{"formula": "Co2Te3O8", "sg": "C2/c", "xc": "r2SCAN meta-GGA", "volume [Å3/atom]": 14.5}
{"formula": "Sn₂Pd₅", "sg": "Pnma", "xc": "r2SCAN meta-GGA", "elastic shear modulus [GPa]": 45, "Young's modulus [GPa]": 124}
{"formula": "SrLi₂GeTe₄", "sg": "I4̄2m", "xc": "HSE06+D3", "ΔE_f [eV/atom]": -0.97}
{"formula": "Sr3B2S6", "sg": "R-3c", "measured": "Sr3B2S6 (C2/c): volume = 23.05 Å³/atom (diffraction)", "xc": "r2SCAN meta-GGA", "volume [Å3/atom]": 23.7}
{"formula": "CuFe(NO)(CN)5", "sg": "I4mm", "xc": "HSE06 hybrid DFT", "calculated band-gap energy [eV]": 3.93}
{"formula": "MoSe₇F₄₈", "sg": "R3̄", "xc": "HSE06+D3", "net spin moment [μB/atom]": 0.00}
{"formula": "Cu₆Ge", "sg": "R3̄", "case": "slab: large", "xc": "r2SCAN meta-GGA", "E_ads(F) from r2SCAN [eV]": -0.282}
{"formula": "GaThGe", "sg": "I4₁md", "case": "spin-unpolarized", "xc": "r2SCAN meta-GGA", "calculated band-gap energy [eV]": 0.00}